{"formula": "BaO6PbSn2", "sg": "I4mm", "xc": "HSE06", "calculated energy gap [eV]": 2.67}
{"formula": "osmium diselenide", "sg": "Pnnm", "xc": "HSEsol", "calculated energy gap [eV]": 0.97}
{"formula": "inverse spinel cadmium orthostannate", "sg": "Imma", "xc": "r2SCAN", "bulk modulus [GPa]": 137}
{"formula": "Co16Ge6SiW6", "sg": "Fm-3m", "xc": "PBE", "volume [Å3/atom]": 12.2}
{"formula": "Cu2Pb", "sg": "I4/mmm", "xc": "PBEsol", "density of states within about 0.2 eV of the Fermi energy [states/eV per atom]": 0.393, "average Fermi velocity [10⁵ m/s]": 9.733}
{"formula": "6R-PbI2", "sg": "R-3m", "xc": "rev-vdW-DF2", "effective mass of electrons [m_0]": 0.33}
{"formula": "LuMo6S8", "sg": "R-3", "xc": "SevenNet-l3i5 (machine-learned potential)", "volume [Å3/atom]": 18.1}
{"formula": "fluorite-type cobalt disilicide", "sg": "Fm-3m", "xc": "r2SCAN", "total density of states (TDOS) at E_F [states/eV per atom]": 0.321, "average Fermi velocity [10⁵ m/s]": 7.958}
{"formula": "ordered Ni2Ge0.5Si0.5", "sg": "P-6m2", "xc": "PBEsol", "remark": "doubtful: it includes the strain energy of another functional's geometry", "ΔE_f [eV atom⁻¹]": -0.43}
{"formula": "Bi3GeScSe7", "sg": "P3m1", "case": "shear strain of +5.4% between the [0001] and [11-20] directions", "xc": "r2SCAN+rVV10", "average nearest-neighbour interatomic distance [angstrom]": 2.787, "shortest Ge–X distance (X in the first shell) [angstrom]": 2.789, "longest Ge–neighbour distance in the first coordination sphere [angstrom]": 2.849}
{"formula": "ScCo2", "sg": "Fd-3m", "xc": "PBE", "density of states within about 0.2 eV of the Fermi energy [states/eV per atom]": 1.130, "spin polarization around the Fermi energy [%]": -46.73, "max. atomic spin moment m_s [μ_B]": 1.075}
{"formula": "niobium disulphide", "case": "sheet", "xc": "PBE", "ΔE_f [eV atom⁻¹]": -1.02}
{"formula": "WSe2", "case": "sheet, -0.5% biaxial strain in its plane", "xc": "Stillinger-Weber (force field)", "lowest q = 0 optical phonon frequency ν_opt (minus sign if imaginary) [cm⁻¹]": 173.6}
{"formula": "Fe2Co3Ni3", "sg": "P-4m2", "xc": "MEAM (force field)", "elastic stiffness coefficient c44 [GPa]": 100.1}
{"formula": "white tin (tin)", "case": "(001) biaxial strain, ε = -3%", "xc": "GFN1-xTB (tight binding)", "volume [Å3/atom]": 21.1, "measured": "unstrained Sn (I41/amd): volume = 27.06 Å³/atom (298 K, diffraction)"}
{"formula": "Fe2Pd3Pt3", "sg": "P4mm", "case": "(001)-plane biaxial strain: -2.25%, cell clamped out of plane", "xc": "PBE", "net spin moment [μB/atom]": 1.07}